Calculated properties

* C5 Pb2 Si3 [C2, no. 5]: SCAN calculated widest band gap in the vicinity of the Fermi level 1.881 eV, calculated HOMO-LUMO energy gap ΔE$_{HL}$ 1.881 eV
* ZnWO$_4$ (zinc tungstate) [P2/c, no. 13], Cu at the Zn position, 1 in 4: HSE06 (remark: doubtful) calculated widest band gap in the vicinity of the Fermi level 2.952 eV
* ordered In$_{0.8}$Al$_{0.2}$P [I$\bar{4}$, no. 82], As at the P position (next to 4 In), 1 in 15: HSE06@PBE calculated widest band gap in the vicinity of the Fermi level 1.758 eV, calculated HOMO-LUMO energy gap ΔE$_{HL}$ 1.758 eV; vs experiment: In0.8Al0.2P (P63mc): band gap 1.8 eV (nanostructure, 300 K, broad cathodoluminescence peak assigned to the shell)
* ordered Si$_{0.75}$Ge$_{0.25}$C [P$\bar{4}$3m, no. 215], Sb at the Ge position, 1 in 4: PBE calculated widest band gap in the vicinity of the Fermi level 1.604 eV, calculated HOMO-LUMO energy gap ΔE$_{HL}$ 0.000 eV
* ordered Sn$_{0.75}$Ge$_{0.25}$O$_2$ [Immm, no. 71], Ga at the Sn position (site 1 of 2), 1 in 6: PBEsol calculated widest band gap in the vicinity of the Fermi level 1.136 eV, calculated HOMO-LUMO energy gap ΔE$_{HL}$ 0.000 eV
* GeSiO4 [Cmmm]: PBE0@PBE calculated widest band gap in the vicinity of the Fermi level 5.955 eV, calculated HOMO-LUMO energy gap ΔE$_{HL}$ 5.955 eV
* La4 Mg1 O1 S6 [P6$_3$mc, no. 186]: HSE06 calculated widest band gap in the vicinity of the Fermi level 3.866 eV, calculated HOMO-LUMO energy gap ΔE$_{HL}$ 3.866 eV
* HgCdS2 [P63mc], Se substituting for S (next to 3 Cd and 1 Hg), 1 in 16: HSE06 calculated widest band gap in the vicinity of the Fermi level 1.149 eV, calculated HOMO-LUMO energy gap ΔE$_{HL}$ 1.149 eV